First-principles data

Q: What does GGA-PBEsol give for Hf5Zr2N7 [No. 139]?
A: The bulk modulus is 280 GPa.

Task: estimate the GGA-PBEsol result for Y2ScAg3S6 [No. 157].
Answer: bulk modulus 74 GPa

Q: What does PET-OMat-S (machine-learned potential) give for Ta4VMn5 [No. 123]?
A: The bulk modulus is 226 GPa.

Q: What does GGA-PBEsol give for MgY4In3 [I4/mmm]?
A: The bulk modulus is 60 GPa.

Q: What does r²SCAN give for Ti4NiAg [No. 123]?
A: The bulk modulus is 134 GPa.

Q: What does GGA-PBEsol give for TaNiGa [No. 107]?
A: The bulk modulus is 196 GPa.

Q: What does SevenNet-l3i5 (machine-learned potential) give for Ti5Mn4Co [No. 123]?
A: The bulk modulus is 224 GPa.

Q: What does GGA-PBEsol give for Ca6HfO8 [No. 225]?
A: The bulk modulus is 108 GPa.

Task: estimate the BEEF-vdW result for Ta2AuAl [No. 123].
Answer: bulk modulus 172 GPa

Task: estimate the PET-OMat-S (machine-learned potential) result for InAlPSb [No. 17].
Answer: bulk modulus 53 GPa

Task: estimate the MACE-MPA-0 (machine-learned potential) result for Cu3NiTe3Se [R3m].
Answer: bulk modulus 18 GPa

Task: estimate the GGA-PBEsol result for V2Pd [P4/nmm].
Answer: bulk modulus 201 GPa

Q: What does GGA-PBEsol give for Ba2FeBiO6 [No. 225] (remark: not the ground state)?
A: The bulk modulus is 136 GPa.

Q: What does r²SCAN give for MnCo6P4 [No. 187] (remark: doubtful)?
A: The bulk modulus is 212 GPa.

Task: estimate the PET-MAD-S 1.6 (machine-learned potential) result for Hf3Ti2In3 [P63/mcm].
Answer: bulk modulus 102 GPa

Q: What does PET-OMAD-S (machine-learned potential) give for YAuAgAl [No. 216]?
A: The bulk modulus is 96 GPa.

Task: estimate the GGA-PBEsol result for ordered Mn2Ga0.5Al2.5 [No. 12].
Answer: bulk modulus 117 GPa

Task: estimate the GGA-PBEsol result for TiNbSi [No. 189].
Answer: bulk modulus 181 GPa

Q: What does r²SCAN give for Sn2Ge3C [No. 8]?
A: The bulk modulus is 71 GPa.

Task: estimate the GGA-PBEsol result for Ba2Au6Tl3In3 [No. 6].
Answer: bulk modulus 65 GPa

Task: estimate the MACE-MPA-0+D3(BJ) (machine-learned potential) result for Sb2SeTe2 [No. 2].
Answer: bulk modulus 34 GPa
Experiment gives Sb2SeTe2 (R-3m) a bulk modulus of 44 GPa (powder, high-pressure X-ray diffraction).

Task: estimate the MACE-MPA-0 (machine-learned potential) result for Zn3CoF8 [No. 12].
Answer: bulk modulus 97 GPa

Q: What does HSE give for Cu3Nb2O8 [No. 2] (remark: not the ground state)?
A: The bulk modulus is 113 GPa.

Task: estimate the PET-OMat-S (machine-learned potential) result for Ba2SrCl6 [P-62m].
Answer: bulk modulus 34 GPa

Q: What does PET-OMat-S (machine-learned potential) give for La2Ni3Ge [P-6m2]?
A: The bulk modulus is 88 GPa.

Q: What does GGA-PBEsol give for KNa2P [No. 225]?
A: The bulk modulus is 25 GPa.

Q: What does PET-MAD-S 1.6 (machine-learned potential) give for Li2MgZrSe2S2 [No. 10]?
A: The bulk modulus is 50 GPa.

Task: estimate the vdW-DF-cx result for Ca3MgS2O2 [Cmmm].
Answer: bulk modulus 73 GPa

Task: estimate the AM05 result for Ba2SrSnO [P4/mmm].
Answer: bulk modulus 42 GPa

Task: estimate the PET-OMAD-S (machine-learned potential) result for Pb2HgS3 [No. 12].
Answer: bulk modulus 44 GPa

Q: What does PET-OMat-S (machine-learned potential) give for TiGaAl [No. 141]?
A: The bulk modulus is 103 GPa.

Q: What does HSE give for La2AsTe [Pmmn]?
A: The bulk modulus is 63 GPa.